tetragonal Rb2SeCl4Br2 (space group No. 139) by PBEsol+D3(BJ)-ATM → C33 27.74 GPa, C44 13.52 GPa, Poisson's ratio (Voigt–Reuss–Hill average) 0.272, longitudinal wave velocity of the polycrystalline aggregate 2.945 km s⁻¹, transverse sound velocity v_t of the polycrystalline aggregate 1.649 km s⁻¹, Debye temperature derived from elastic moduli 181.7 K
tetragonal BeHgSn2As4 (space group No. 82) by GGA-PBEsol → lowest zone-centre optic mode frequency (negative when imaginary) 45.16 cm-1
hexagonal ordered K2NaAs0.5Sb0.5 (space group No. 187) by r²SCAN → atomic volume 34.9 Å³ per atom
orthorhombic Sn3Si2Ge (space group No. 44), under biaxial strain of -1.5% in the (001) plane, other dimensions fixed by DFT-LDA (remark: without LO-TO splitting) → top zone-centre optical mode 404 cm-1
AlIn3Te4 (space group I422) by HISS (remark: doubtful: the cell and its end members may not have kept one structure) → excess enthalpy over a mechanical mixture of I4/mcm InTe and I4/mcm AlTe 98.98 meV atom⁻¹
hexagonal La2Pd2SiAs (space group No. 187) by GGA-PBEsol → C33 113.7 GPa, C44 38.84 GPa, direction-averaged Drude plasma frequency 2.986 eV, ab-plane unscreened plasma frequency 3.518 eV, Drude plasma energy ħω_p along the c axis 1.411 eV, directionally averaged resistivity–mean free path product 21.95 10⁻¹⁶ Ω m²
tetragonal Ga4NP3 (space group No. 115) by PBEsol on HSE06 bands + SOC → 300 K electron mobility averaged over x, y and z 1437 cm²/(V s), 300 K electron mobility parallel to the basal plane 1318 cm²/(V s), electron mobility along the c axis at 300 K 1675 cm²/(V s), μ_h (300 K, directional average) 204.0 cm²/(V s), μ_h in the basal plane at 300 K 228.6 cm²/(V s), out-of-plane (c-axis) hole mobility at 300 K 154.6 cm²/(V s)
triclinic MgGaAlSe3Te (space group No. 1) by PBEsol+D3 (remark: doubtful) → hole effective mass m_h* harmonically averaged over directions 0.388 m₀
tetragonal TiGe3 (space group No. 139) by GGA-PBEsol → atomic volume 16.5 Å³ per atom
trigonal PbMn2O6 (space group No. 162) by PBEsol+DMFT (remark: not the ground state) → highest long-lived on-site d-electron moment in the paramagnetic (PM) phase 2.887 Bohr magnetons, largest unscreened (instantaneous) d-shell local moment 3.099 Bohr magnetons
cubic ZrSnPt6 (space group No. 225) by r²SCAN → crystallographic density D_x 17.54 g/cc, mean nearest-neighbor separation 2.848 Å, a 8.056 Å, avg. distance from Zr to its 12 NNs 2.848 Å, avg. distance from Sn to its 12 NNs 2.848 Å
cubic Mg7Sn (space group No. 225) by r²SCAN (remark: doubtful: the k-mesh, or the interpolation on it, may be too coarse) → near-Fermi-level density of states (DOS, window half-width ≈ 0.2 eV) 0.443 states/eV per atom
monoclinic Rb2KTlI4 (space group No. 10) by revTPSS (remark: doubtful) → m_e* 0.54 m₀
cubic HfAuAl (space group No. 216) by GGA-PBEsol (remark: doubtful) → static relative permittivity 24.3
CrSe2 (space group P-3m1) by r²SCAN+rVV10 → magnetic moment 0.77 μB per atom
rhombohedral BaSrBiTaO6 (space group No. 146) by SevenNet-0 (machine-learned potential) → isotropic shear modulus μ (Hill approximation) 42.88 GPa, VRH-averaged elastic modulus E 114.0 GPa, maximum zone-centre phonon frequency ω_max of the modelled cell 733.3 cm-1, excess enthalpy over a mechanical mixture of R-3 Ba2BiTaO6 and R-3 Sr2BiTaO6 5.748 meV atom⁻¹, Poisson's ratio (Voigt–Reuss–Hill average) 0.329, longitudinal wave velocity of the polycrystalline aggregate 4.753 km s⁻¹
HfTiGeSi3 (space group C2) by r²SCAN → electrical resistivity at 300 K 13.2 uOhm cm
cubic YPdAg4 (space group No. 216), at the lattice parameters of CaPdAg4 by vdW-DF2 → near-Fermi-level density of states (DOS, window half-width ≈ 0.2 eV) 0.714 states/eV per atom
trigonal Ta5W (space group No. 164), at 8 GPa by r²SCAN → a 4.583 Å, c-axis lattice parameter 5.614 Å, crystallographic density D_x 17.70 g/cc, mean nearest-neighbor separation 2.794 Å, shortest Ta–neighbor distance in the first coordination shell 2.793 Å, distance from tantalum to the furthest atom in its first coordination sphere 3.265 Å
cubic spinel zinc germanate by SevenNet-l3i5 (machine-learned potential) → atomic volume 10.8 Å³ per atom; vs measured: Zn2GeO4 (R-3): volume = 13.41 Å³/atom (diffraction)
rhombohedral MgHg2Zn4O7 (space group No. 160) by SOGGA → calculated electronic band gap 0.00 eV
orthorhombic Tl2PdO2 (space group No. 36) by r²SCAN (remark: without LO-TO splitting) → top zone-centre optical mode 513 cm-1
tetragonal ordered Mg0.5Cd0.25Zn0.25O (space group No. 115) by BLYP → heat of formation -2.06 eV per atom
orthorhombic InGaS3 (space group No. 36), under uniaxial strain of -2% in the [100] direction by r²SCAN+D3(BJ) → calculated electronic band gap 2.38 eV; vs measured: unstrained InGaS3 (P61): band gap = 2.73 eV (imaging spectroscopic ellipsometry)